Computed values

Hf substituting for Ta (site 2 of 3) in Ta6NbN7 [Pm] (1 in 12) was studied in HSE06, where its N(E) within ~0.4 eV of E$_F$ equals 0.192 states/eV per atom. Ga incorporated on the B sublattice (GaB) in Rh$_6$BSn$_4$ [P6$_3$/mmc] (1 out of 4) was studied in r²SCAN, where its N(E) within ~0.4 eV of E$_F$ equals 0.289 states/eV per atom. An atomically thin sheet of Ti$_2$ZrHfSe$_8$ was studied in r²SCAN, where its lattice parameter a equals 7.372 Å, its lattice constant b equals 12.77 Å and its vertical height h between the lowest and highest atoms equals 3.111 Å. Within PBEsol, Cu$_2$YLa [Fm-3m] is found to have a N(E) within ~0.4 eV of E$_F$ of 0.902 states/eV per atom. Within PET-OMat-S (machine-learned potential), SnVO$_4$ [I4$_1$md] is found to have a lowest optical phonon frequency at Γ (imaginary shown as negative) of 130.3 cm-1. Within r²SCAN, B substituting for C (next to 3 Hf and 3 Zr) in Hf3Zr2C2N3 [Cm] (1 in 6) is found to have a ΔE$_{sub}$ of 1.07 eV. Ca$_2$BaPSb [P4mm] was studied in HSE06, where its lattice parameter a equals 5.230 Å, its lattice parameter c equals 7.003 Å, its mass per unit volume equals 3.209 g/cm3, its mean distance to the closest neighbouring atom equals 2.923 Å and its average distance between each Ba atom and its closest neighbour equals 3.066 Å. Within HSE06, a (010) film of HfCo6Zn5 (about 12 Å thick ({110} on the underlying cubic axes)) (remark: doubtful: a missing or small moment may come from starting with too little spin, or none) is found to have a N(E) within ~0.2 eV of E$_F$ of 0.424 states/eV per atom. Within HSE06, a neutral Sn-site vacancy (VSn) (next to 2 Ge and 2 Si) in Sn$_3$Ge$_4$Si$_5$ [Cm] (relative to the pure elements, supercell of 24 atoms) (remark: doubtful: it includes the strain energy of another functional's geometry) is found to have an E$_{form}$ of 2.00 eV. Within r2SCAN+D3(BJ), an atomically thin sheet of SnGe$_5$S$_4$Se$_8$ is found to have a hole effective mass (harmonic mean over directions) of 0.357 m₀. Within PBEsol, MgGe$_2$O$_5$ [Pbam] is found to have a cell volume per atom of 10.1 Å³/atom. In$_4$Au$_4$Ag$_5$Ni$_3$ [P-43m] was studied in r²SCAN, where its N(E) within ~0.4 eV of E$_F$ equals 0.389 states/eV per atom. Within r²SCAN, Ti substituting for Cu in CuO [P42/mmc] (1 in 16) is found to have a ΔE$_{sub}$ of -5.54 eV. BeNaSb(11-20) surface [P6$_3$/mmc] (4.1 Å thick film) was studied in PBEsol, where its electron affinity χ equals 2.76 eV. Li substituting for Ni (next to 12 Ni) in Ni3Fe [P4/mmm] (1 in 24) was studied in SevenNet-0 (machine-learned potential), where its ΔE$_{sub}$ equals -0.31 eV. MoTa$_3$(100) surface [Pmma] (9.2 Å thick film) was studied in PET-OMAD-S (machine-learned potential), where its γ$_{surf}$ equals 2.71 J/m². Within PBEsol, CuAl2-type iron hemiboride is found to have a net spin magnetization integrated over the cell of 25.99 Bohr magnetons and a largest local spin magnetic moment μ$_{spin}$ of 1.692 Bohr magnetons. Experiment gives it an ordered moment of 1.9 μB (tetragonal CuAl2-type, for Fe). NbO-type tungsten mononitride(110) surface (6.7 Å thick film) was studied in r2SCAN+SOC, where its theoretical E$_g$ equals 0.00 eV. Within PBEsol, the (100) surface of Hf2Ir [I4/mmm] (4.9 Å film) is found to have a γ$_{surf}$ of 2.71 J/m². Within r²SCAN, a neutral Mg-site vacancy (VMg) (next to 10 Ga and 2 Mg) in Ga$_{13}$Mg$_3$ [Amm2] (supercell of 32 atoms, under magnesium-rich conditions) is found to have an E$_{form}$ of 0.46 eV. The (001) surface of YNiAl3 [Pnma] (5.3 Å film) was studied in r²SCAN, where its N(E) within ~0.2 eV of E$_F$ equals 0.574 states/eV per atom. Within HSE06, the (0001) surface of TaRu3 [P63/mmc] (6.5 Å film) is found to have a N(E) within ~0.2 eV of E$_F$ of 0.737 states/eV per atom. Within r²SCAN, Na$_3$K$_3$AsP$_2$H$_3$ [R3] is found to have a hole effective mass (harmonic mean over directions) of 1.022 m₀, a modulus of rigidity (Hill average) of 9.23 GPa, a Young's modulus (Voigt–Reuss–Hill average) of 23.76 GPa, a max. Γ phonon freq. (computed cell) of 2242 cm-1, a Poisson's ratio ν$_H$ in the Hill approximation of 0.287 and a longitudinal sound speed in the polycrystalline material of 4.009 km/s. NaK$_2$BP$_2$ [C2/m] was studied in AM05, where its ΔE$_f$ equals -0.33 eV/atom.